Calculated properties

Task: estimate the r²SCAN result for TaV2SiC4 (P3m1) (at 4.5 GPa).
Answer: cell volume per atom 11.5 Å³/atom

Task: estimate the HSE06 result for Cu₂Si (#225).
Answer: cell volume per atom 14.1 Å³/atom

Q: What does r²SCAN give for thortveitite (Sc₂Si₂O₇) (#12) (-0.5% uniaxial strain parallel to [001])?
A: The unit-cell parameter a is 6.521 Å, the cell length b is 8.517 Å, the c lattice constant is 4.665 Å, the D_calc is 3.392 g/cm³, the mean nearest-neighbour (NN) spacing is 1.708 Å and the shortest Si–X distance (X in the first shell) is 1.610 Å.
When Sc2Si2O7 (C2/m) is measured, a = 6.503, b = 8.498, c = 4.682 Å (structure refinement, on the paper's own axes). When unstrained Sc2Si2O7 (thortveitite, C2/m) is measured, the density is 3.3 g/cm³.

Q: What does r²SCAN give for Zn₄TaNbN₆ (#5) (remark: without LO-TO splitting)?
A: The ω_max(Γ) is 786 cm^-1.

Task: estimate the PBEsol result for SnC (#136).
Answer: lowest optical-branch frequency at the BZ center (negative for an imaginary mode) 45.89 cm^-1

Task: estimate the BEEF-vdW result for WSTe (#160).
Answer: lowest optical-branch frequency at the BZ center (negative for an imaginary mode) 12.74 cm^-1

Task: estimate the PBEsol+DMFT result for BaRh2B2 (I4/mmm).
Answer: highest long-lived on-site d-electron moment in the paramagnetic (PM) phase 0.000 μ_B, max. instantaneous d moment 1.217 μ_B and quasiparticle mass renormalization 1.030

Q: What does PET-OMat-S+D3(BJ) (machine-learned potential) give for Mg₃Cd₂ZnS₆ (#156)?
A: The cell volume per atom is 22.7 Å³/atom.

Q: What does r2SCAN+D3(BJ) give for Mo₃S₃Se₂Te (#8)?
A: The shortest S–X distance (X in the first shell) is 2.391 Å and the largest S–ligand distance in the first coordination shell is 2.417 Å.

Task: estimate the DD-r2SCANH+SOC result for Li2Tl2STe3 (C2) (+0.5% biaxial strain in the (001) plane).
Answer: calculated VBM–CBM gap 1.37 eV

Task: estimate the SCAN+rVV10 result for Cd2Pb2AsP2Sb (C2).
Answer: cell volume per atom 29.2 Å³/atom

Task: estimate the HSE06 result for VTiSi₂C₄ (#156).
Answer: enthalpy of formation -0.14 eV/atom

Q: What does r²SCAN give for Pd₂AuCu (#123)?
A: The enthalpy of formation is -0.11 eV/atom.

Task: estimate the HSE06 result for Zr4Ta4AgAu3 (I4mm).
Answer: enthalpy of formation -0.27 eV/atom

Task: estimate the r²SCAN result for Ba₂AuCu (#160) (+1.2% uniaxial strain parallel to [11̄00]).
Answer: electronic density of states near the Fermi level (within about 0.2 eV) 0.642 states/eV per atom, mean carrier speed at the Fermi energy 3.587 10⁵ m/s, E(ε) − E(0) 0.580 meV atom⁻¹ and stress along the uniaxial loading direction (positive for tension) 0.423 GPa

Task: estimate the LDA result for YInSbAsO₈ (#119).
Answer: average high-frequency dielectric constant 4.145, mean long-wavelength refractive index 2.036 and birefringence Δn (ne − no) 0.149

Q: What does PBEsol give for Ti₃VAl₂C₂ (#156) (remark: without LO-TO splitting)?
A: The ω_max(Γ) is 677 cm^-1.

Q: What does LDA give for Cd₂HgSeTe₂ (#44)?
A: The lowest optical-branch frequency at the BZ center (negative for an imaginary mode) is 25.73 cm^-1.

Task: estimate the r2SCAN+D3(BJ) result for WV₂S₂Se₄ (#8).
Answer: avg. NN distance at the V site (6 neighbors) 2.446 Å

Q: What does CAM-B3LYP+SOC give for Y₂Sc₂AlN₅ (#160) (+2% uniaxial strain parallel to [11̄00])?
A: The calculated VBM–CBM gap is 3.96 eV.

Task: estimate the MACE-MPA-0 (machine-learned potential) result for Ba₂AuO₂Br (#166).
Answer: Voigt–Reuss–Hill shear modulus 11.58 GPa, Young's modulus E in the Hill approximation 31.37 GPa, C11 55.77 GPa, C12 32.08 GPa, C13 24.81 GPa and C33 50.41 GPa

Task: estimate the r²SCAN result for TiTaWGa (#216) (at the lattice parameters of TiTaWAl).
Answer: mean nearest-neighbour (NN) spacing 2.770 Å and avg. NN distance at the Ga site (8 neighbors) 2.770 Å

Task: estimate the HSE06 result for Cd₃HgZn₂Te₆ (#156) (P = 1.5 GPa).
Answer: unit-cell parameter a 4.487 Å, c lattice constant 22.10 Å, D_calc 6.180 g/cm³, mean nearest-neighbour (NN) spacing 2.722 Å, shortest Zn–X distance (X in the first shell) 2.637 Å and largest Zn–ligand distance in the first coordination shell 2.703 Å

Q: What does r²SCAN give for Na₃H₂At (#139) (-1% isotropic strain within the (001) plane) (remark: without LO-TO splitting)?
A: The ω_max(Γ) is 774 cm^-1.